[PBEsol] trigonal ordered Ge₀.₂₅Si₀.₇₅O₂ (space group P3, trigonal): V/N = 16.3 Å^3/atom
[PBE] tetragonal SrNi₂Ge₂ (space group I4/mmm, tetragonal): V/N = 18.3 Å^3/atom
[revPBE] tetragonal Pb₃Zr₂O₇ (space group I4/mmm, tetragonal), external pressure of 6 GPa: V/N = 15.1 Å^3/atom
[PBE] B20 nickel monosilicide (space group P2₁3, cubic): V/N = 11.5 Å^3/atom [observed: NiSi (Pnma): volume = 12.15 Å³/atom (diffraction)]
[r2SCAN] α-calcium metal: V/N = 43.2 Å^3/atom [observed: volume = 43.93 Å³/atom (298 K, diffraction)]
[PBEsol] Bi4P2Te5Se (space group P3m1), -2% biaxial strain in the (10-10) plane: V/N = 28.3 Å^3/atom
[PET-OMat-S (machine-learned potential)] hexagonal TiMo₂N₃ (space group P6̄m2, hexagonal): V/N = 10.0 Å^3/atom
[r2SCAN] AgPt3Au2 (space group C2): V/N = 16.3 Å^3/atom
[PBE+D3(BJ)] Mg2BiBr (space group R3m): V/N = 32.4 Å^3/atom
[PBE+D3(BJ)] orthorhombic dipotassium tritelluride (space group Pnma, orthorhombic): V/N = 36.4 Å^3/atom [observed: volume = 37.70 Å³/atom (diffraction)]
[SevenNet-l3i5+D3(BJ) (machine-learned potential)] trigonal LiCaGaAs₂ (space group P3m1, trigonal), -3.6% biaxial strain parallel to (0001): V/N = 19.6 Å^3/atom
[PBEsol] Nb2CGa MAX phase (space group P63/mmc): V/N = 14.2 Å^3/atom
[PBEsol] trigonal ordered W₀.₅Mo₀.₅N (space group P3̄m1, trigonal), +1% biaxial strain parallel to (101̄0): V/N = 10.0 Å^3/atom
[PET-MAD-S 1.6 (machine-learned potential)] cubic KLaTiNbO₆ (space group F4̄3m, cubic), +0.8% uniaxial deformation along [111]: V/N = 12.5 Å^3/atom
[LDA] SnWO5 (space group I4mm), at 1.5 GPa: V/N = 18.3 Å^3/atom
[CHGNet 0.3.0 (machine-learned potential)] trigonal MoRuN₂ (space group P3m1, trigonal), external pressure of 10 GPa (remark: doubtful: it relaxed to a cell whose proportions differ from the given one's by over 8%): V/N = 10.4 Å^3/atom
[PBE+U] Gd2Fe5B2C2 (space group C2/m): V/N = 12.0 Å^3/atom
[PBE] rhombohedral lead chloroplatinate (space group R3̄m, rhombohedral): V/N = 35.1 Å^3/atom
[PBE+U] orthorhombic ordered Hf₀.₅Ti₀.₅OS (space group Cmmm, orthorhombic), external pressure of 4 GPa: V/N = 15.5 Å^3/atom
[r2SCAN+rVV10] trigonal ordered NbS₁.₅Te₀.₅ (space group P3m1, trigonal): V/N = 21.3 Å^3/atom
[PET-OMat-S (machine-learned potential)] rhombohedral ScBi₂AlO₆ (space group R3, rhombohedral): V/N = 12.7 Å^3/atom
[GFN1-xTB (tight binding)] R8 germanium, +1% biaxial strain parallel to (0001): V/N = 22.7 Å^3/atom [observed: unstrained Ge (Fd-3m): volume = 22.63 Å³/atom (298 K, diffraction)]
[PBE] tetragonal Co₂PtPd (space group P4mm, tetragonal): V/N = 13.4 Å^3/atom
[PET-OMat-S (machine-learned potential)] LaIrGe (space group I41md), +0.8% uniaxial strain along [001]: V/N = 23.1 Å^3/atom
[r2SCAN+D3(BJ)] rhombohedral ordered In₀.₅Ga₀.₂₅Al₀.₂₅P (space group R3m, rhombohedral), external pressure of 1 GPa: V/N = 22.4 Å^3/atom
[MACE-MPA-0 (machine-learned potential)] cubic TiNbCo₄ (space group F4̄3m, cubic), +3.6% biaxial strain parallel to (111): V/N = 13.1 Å^3/atom
[r2SCAN] hexagonal Mn₆IrAu (space group P6̄m2, hexagonal): V/N = 11.7 Å^3/atom
[PBE] PtAgPb (space group Imma): V/N = 21.0 Å^3/atom
[PET-OMat-S (machine-learned potential)] rhombohedral ordered Sc₀.₅In₀.₅N (space group R3̄m, rhombohedral): V/N = 12.3 Å^3/atom
[LDA] tetragonal ordered InP₀.₅As₀.₅ (space group P4̄m2, tetragonal): V/N = 26.2 Å^3/atom
[CHGNet 0.3.0 (machine-learned potential)] trigonal ordered Mg₀.₅Cd₀.₅S (space group P3m1, trigonal), -3% uniaxial deformation along [112̄0]: V/N = 24.6 Å^3/atom
[PBEsol] orthorhombic indium orthoniobate (space group Cmmm, orthorhombic): V/N = 12.3 Å^3/atom [observed: InNbO4 (P2/c): volume = 11.96 Å³/atom (diffraction)]